Calculated properties

HSEsol predicts that cubic Zn$_{4}$Se$_{3}$S (space group P$\bar{4}$3m, No. 215) has a calculated VBM–CBM gap of 2.3 eV.
HSE06@PBE predicts that N substituting for O in LiIO3 (space group P63) (16.7% N) (remark: doubtful) has a calculated maximum bandgap in the neighbourhood of the Fermi energy of 1.691 eV. In experiments on undoped LiIO3 (P63), the band gap is 4.43 eV (experimental indirect gap at room temperature).
AM05 gives a (001) film of titanium monosilicide (TiSi) (ca. 10 Å thick, outermost silicon exchanged for aluminum) a work function Φ of 3.9 eV.
DFT-LDA gives a S dopant on a B site (S$_{B}$) (9-fold site) in hexagonal niobium ruthenium boride NbRuB (space group P$\bar{6}$2m, No. 189) (doped with 16.7% sulfur) an average DOS within approximately ±0.4 eV of the Fermi level of 0.569 states/eV per atom.
PET-MAD-S 1.6 (machine-learned potential) predicts that orthorhombic InGaPSb (space group Pmm2, No. 25) has a ΔH$_{mix}$ relative to In$_{2}$PSb (P$\bar{4}$m2) and Ga$_{2}$PSb (P$\bar{4}$m2) of 19.89 meV per atom.
SevenNet-0 (machine-learned potential) predicts that orthorhombic Pt$_{3}$ZnS$_{4}$O$_{2}$ (space group Amm2, No. 38) has a cell volume per atom of 16 A^3/atom.
r2SCAN meta-GGA gives P substituting for S in Zr2N2S (space group P63/mmc) (1 in 8) an a-axis length of 3.615 Å, a c of 12.91 Å, a ⟨d$_{NN}$⟩ (dopant site, 12-fold coordination) of 2.991 Å and a ΔV/V (per-atom volumes) of 0.206 %.
DFT (PBEsol) gives CsRbSnI4Br2 (space group I-4m2) a ΔE$_{f}$ of -1.2 eV/atom.
DFT (PBE) gives a (010) slab of orthorhombic iron diantimonide (FeSb$_{2}$) (space group Pnnm, No. 58) (13.0 Å thick film) a work function Φ of 4.7 eV.
vdW-DF-cx predicts that a sheet of SnGeS2Se2 (space group Pm) (1 layer) (remark: doubtful: it includes the strain energy of another functional's geometry) has a ΔE$_{f}$ of -0.2 eV/atom.
DFT (PBEsol) predicts that tetragonal barium zirconium lead oxide Ba$_{2}$ZrPbO$_{6}$ (space group P4/mmm, No. 123) has an a-axis length of 4.232 Å, a c of 8.420 Å, a volumetric mass density of 7.368 g/cc, a mean NN distance of 2.270 Å and a mean nearest-neighbour (NN) distance of zirconium for a coordination number of 6 of 2.096 Å.
optB88-vdW predicts that a (11$\bar{2}$0) slab of hexagonal hafnium zirconium nitride HfZrN$_{2}$ (space group P$\bar{6}$m2, No. 187) (4.7 Å thick film) has an average DOS within approximately ±0.2 eV of the Fermi level of 0.658 states/eV per atom.